Calculations on Rb2CuBr3Cl (space group Amm2) with GGA-PBEsol (remark: not the ground state) yield an average volume per atom of 35.1 Å3/atom.
Calculations on CsAlMo2O8 (space group P-3m1) with HSE yield a unit-cell parameter a of 5.561 Å, a lattice parameter c of 8.356 Å, a mass density of 3.559 g/cm^3 and a mean nearest-neighbour (NN) spacing of 1.886 Å. As measured, CsAlMo2O8 (P-3m1) has a = 5.551, c = 8.037 Å (295 K).
With rVV10, we obtain for 4Hb-TaS₂ (remark: without LO-TO splitting) an ω_max(Γ) of 376 cm-1. As measured, TaS2 (2H, P63/mmc) has a highest zone-centre phonon of 400 cm⁻¹ (Raman spectroscopy).
With PET-MAD-S 1.6 (machine-learned potential), we obtain for Ge5 Si4 Sn1 (space group Imm2, #44) an elastic-constant Debye temperature TD of 366.8 K.
With DD-RSH-CAM, we obtain for Cd3 Sn1 Te4 (space group I4̄2m, #121) a calculated energy band gap of 1.35 eV.
With LDA, we obtain for Ag5 Rh1 (space group P4/mmm, #123) an average volume per atom of 15.5 Å3/atom.
Calculations on Al5 As2 P2 Sb1 (space group R3m, #160) (at 3 GPa) with r²SCAN yield a calculated minimum direct band gap of 1.338 eV.
Calculations on B2 Ga1 In1 P4 (space group Amm2, #38) with r²SCAN yield a lowest zone-center optical phonon frequency (negative if imaginary) of 68.28 cm-1.